DFT results

rocksalt rubidium iodide (Fm-3m), at 1 GPa | PBE | G_H 5.61 GPa | E_Hill 14.87 GPa | enthalpy with the P63/mmc phase taken as zero -20.22 meV/atom; vs experiment: RbI (Fm-3m) at ambient pressure: shear modulus 5 GPa; RbI (NaCl structure, Fm-3m) at ambient pressure: Young's modulus 13.04 GPa (polycrystal, 298 K, Voigt-Reuss-Hill average of single-crystal constants, from single-crystal elastic constants)
HfMoN₂ (P-3m1) | MACE-MPA-0 (machine-learned potential) | G_H 115.9 GPa | E_Hill 302.8 GPa | elastic stiffness coefficient c11 364.2 GPa | elastic stiffness coefficient c12 153.8 GPa | elastic stiffness coefficient c13 211.2 GPa | elastic stiffness coefficient c33 526.2 GPa
AlGa₂SbAs₂ (P3m1) | PET-MAD-S 1.6 (machine-learned potential) | G_H 36.01 GPa | E_Hill 89.99 GPa | elastic stiffness coefficient c11 112.9 GPa | elastic stiffness coefficient c12 36.33 GPa | elastic stiffness coefficient c13 28.54 GPa | elastic stiffness coefficient c33 126.3 GPa
InGa₃P₄ (P3m1) | GFN1-xTB (tight binding) | G_H 35.83 GPa | E_Hill 92.14 GPa | elastic stiffness coefficient c11 120.2 GPa | elastic stiffness coefficient c12 49.98 GPa | elastic stiffness coefficient c13 38.16 GPa | elastic stiffness coefficient c33 153.5 GPa
TaNbC (P3m1) | PET-OMat-S (machine-learned potential) | G_H 101.5 GPa | E_Hill 263.9 GPa | elastic stiffness coefficient c11 401.5 GPa | elastic stiffness coefficient c12 113.7 GPa | elastic stiffness coefficient c13 132.7 GPa | elastic stiffness coefficient c33 419.1 GPa
Gd₂AuSb₄ (P-4m2) | SevenNet-0 (machine-learned potential) | G_H 13.17 GPa | E_Hill 37.02 GPa | elastic stiffness coefficient c11 88.81 GPa | elastic stiffness coefficient c12 72.00 GPa | elastic stiffness coefficient c13 54.50 GPa | elastic stiffness coefficient c33 67.94 GPa
SnSi₅ (I-4m2) | PBEsol | G_H 50.34 GPa | E_Hill 125.2 GPa | elastic stiffness coefficient c11 155.5 GPa | elastic stiffness coefficient c12 33.79 GPa | elastic stiffness coefficient c13 55.46 GPa
magnesium silicon nitride (P3m1) | PBEsol | G_H 82.43 GPa | E_Hill 210.8 GPa | elastic stiffness coefficient c11 297.9 GPa | elastic stiffness coefficient c12 110.7 GPa | elastic stiffness coefficient c13 71.66 GPa; vs experiment: MgSiN2 (Pna21): shear modulus 113 GPa (powder), Young's modulus 281 GPa (powder)
ZnMgFeH6 (F-43m) | MACE-MPA-0+D3(BJ) (machine-learned potential) | G_H 59.71 GPa | E_Hill 155.4 GPa | elastic stiffness coefficient c11 205.9 GPa | elastic stiffness coefficient c12 92.86 GPa | elastic stiffness coefficient c44 61.92 GPa | VRH Poisson's ratio 0.302
PtCo₃CuAl₃ (P4mm) | PET-OMat-S (machine-learned potential) | G_H 78.57 GPa | E_Hill 205.0 GPa | elastic stiffness coefficient c11 230.9 GPa | elastic stiffness coefficient c12 144.6 GPa | elastic stiffness coefficient c13 150.0 GPa | elastic stiffness coefficient c33 223.7 GPa
In₂NAs (P-4m2), lattice fixed to that of In₂NP | PBEsol | G_H 22.38 GPa | E_Hill 62.72 GPa | elastic stiffness coefficient c11 142.2 GPa | elastic stiffness coefficient c12 87.28 GPa | elastic stiffness coefficient c13 94.35 GPa | elastic stiffness coefficient c33 121.7 GPa
Y₂AlN₃ (Immm) | CHGNet 0.3.0 (machine-learned potential) | G_H 71.64 GPa | E_Hill 190.1 GPa | VRH Poisson's ratio 0.326 | isotropic aggregate V_P 7.252 km/s | transverse wave speed c_T in a polycrystalline solid 3.682 km/s | Debye temperature Θ_D from the average sound velocity 523.5 K
gamma-trisilicon tetranitride (Fd-3m) | GFN1-xTB (tight binding) | G_H 187.2 GPa | E_Hill 447.5 GPa | ΔE relative to P63/m 68.28 meV/atom; vs experiment: shear modulus 148 GPa (γ, spinel, nanoindentation), Young's modulus 583.8 GPa (cubic spinel (gamma), ceramic, Brillouin scattering)
Hg3ZnS2Se2 (Cm) | Stillinger-Weber (force field) | G_H 23.62 GPa | E_Hill 63.05 GPa | VRH Poisson's ratio 0.335 | isotropic aggregate V_P 3.605 km/s | transverse wave speed c_T in a polycrystalline solid 1.797 km/s | Debye temperature Θ_D from the average sound velocity 204.7 K
Pd₆GeSi₂ (P-6) | SevenNet-0 (machine-learned potential) | G_H 25.14 GPa | E_Hill 71.56 GPa | elastic stiffness coefficient c11 196.3 GPa | elastic stiffness coefficient c12 147.5 GPa | elastic stiffness coefficient c13 140.8 GPa | elastic stiffness coefficient c33 161.7 GPa
In₂SeS (P-3m1) | revPBE+D3(BJ) | G_H 18.09 GPa | E_Hill 46.43 GPa | elastic stiffness coefficient c11 67.27 GPa | elastic stiffness coefficient c12 24.85 GPa | elastic stiffness coefficient c13 20.00 GPa
magnesium tin nitride (R3m) | MACE-MPA-0 (machine-learned potential) | G_H 56.62 GPa | E_Hill 148.2 GPa | elastic stiffness coefficient c11 219.8 GPa | elastic stiffness coefficient c12 91.63 GPa | elastic stiffness coefficient c13 70.16 GPa | elastic stiffness coefficient c33 258.3 GPa
Pt3Cd (Pm-3m) | PET-MAD-S 1.6 (machine-learned potential) | G_H 51.55 GPa | E_Hill 141.2 GPa | elastic stiffness coefficient c11 225.2 GPa | elastic stiffness coefficient c12 157.9 GPa | elastic stiffness coefficient c44 68.60 GPa | VRH Poisson's ratio 0.369
VZrTi2Si8 (Amm2) | PET-MAD-S 1.6 (machine-learned potential) | G_H 97.32 GPa | E_Hill 234.1 GPa | VRH Poisson's ratio 0.203 | isotropic aggregate V_P 7.668 km/s | transverse wave speed c_T in a polycrystalline solid 4.681 km/s | Debye temperature Θ_D from the average sound velocity 632.4 K
Cd₂AsCl (R3m) | PET-OMAD-S (machine-learned potential) | G_H 8.23 GPa | E_Hill 22.59 GPa | elastic stiffness coefficient c11 67.50 GPa | elastic stiffness coefficient c12 46.51 GPa | elastic stiffness coefficient c13 13.61 GPa | elastic stiffness coefficient c33 27.89 GPa
titanium(III) nitride | MACE-MPA-0 (machine-learned potential) | G_H 163.9 GPa | E_Hill 401.4 GPa | elastic stiffness coefficient c11 542.7 GPa | elastic stiffness coefficient c12 92.23 GPa | elastic stiffness coefficient c44 132.3 GPa; vs experiment: shear modulus 210 GPa (polycrystal, 298 K), Young's modulus 440 GPa, C11 625 GPa (cubic), C12 165 GPa (cubic), C44 163 GPa (cubic)
gallium monotelluride (P6₃mc) | MACE-MPA-0+D3(BJ) (machine-learned potential) | G_H 19.63 GPa | E_Hill 48.62 GPa | elastic stiffness coefficient c11 74.97 GPa | elastic stiffness coefficient c12 26.93 GPa | elastic stiffness coefficient c13 13.81 GPa | elastic stiffness coefficient c33 39.12 GPa
IrPdNi2Si4 (Pm) | PET-OMat-S (machine-learned potential) | G_H 69.56 GPa | E_Hill 183.4 GPa
SnBiSbS₄ (R3m) | LDA | G_H 31.59 GPa | E_Hill 78.18 GPa | elastic stiffness coefficient c11 108.2 GPa | elastic stiffness coefficient c12 31.57 GPa | elastic stiffness coefficient c13 31.35 GPa
In₄Ga₃Sb₆As (R3m) | PET-OMat-S (machine-learned potential) | G_H 21.46 GPa | E_Hill 54.67 GPa | elastic stiffness coefficient c11 72.27 GPa | elastic stiffness coefficient c12 26.86 GPa | elastic stiffness coefficient c13 20.75 GPa | elastic stiffness coefficient c33 81.77 GPa
Mg₂GeSiO₆ (R3) | MACE-MPA-0 (machine-learned potential) | G_H 105.6 GPa | E_Hill 263.9 GPa | elastic stiffness coefficient c11 372.1 GPa | elastic stiffness coefficient c12 131.6 GPa | elastic stiffness coefficient c13 70.47 GPa | elastic stiffness coefficient c33 309.6 GPa
Ti₄HCl (P2/m) | PET-OMat-S (machine-learned potential) | G_H 39.97 GPa | E_Hill 106.2 GPa
Cd₂GeSiO₆ (R3) | MACE-MPA-0 (machine-learned potential) | G_H 54.58 GPa | E_Hill 146.2 GPa | elastic stiffness coefficient c11 304.6 GPa | elastic stiffness coefficient c12 131.1 GPa | elastic stiffness coefficient c13 73.32 GPa | elastic stiffness coefficient c33 231.7 GPa
HfW₂TiSi₈ (Amm2) | MACE-MPA-0 (machine-learned potential) (remark: doubtful: it relaxed to a cell whose proportions differ from the given one's by over 8%) | G_H 50.00 GPa | E_Hill 134.0 GPa
RuGe (Pm-3m), lattice fixed to that of RuSi | PBE | G_H 118.7 GPa | E_Hill 318.6 GPa | elastic stiffness coefficient c11 572.1 GPa | elastic stiffness coefficient c12 218.5 GPa | elastic stiffness coefficient c44 90.43 GPa | VRH Poisson's ratio 0.342
Mg₃PAs (Pmm2) | r2SCAN | G_H 34.06 GPa | E_Hill 84.32 GPa
CoNiB (Fmmm) | MACE-MPA-0 (machine-learned potential) | G_H 107.8 GPa | E_Hill 281.7 GPa | VRH Poisson's ratio 0.306 | isotropic aggregate V_P 6.863 km/s | transverse wave speed c_T in a polycrystalline solid 3.628 km/s | Debye temperature Θ_D from the average sound velocity 587.5 K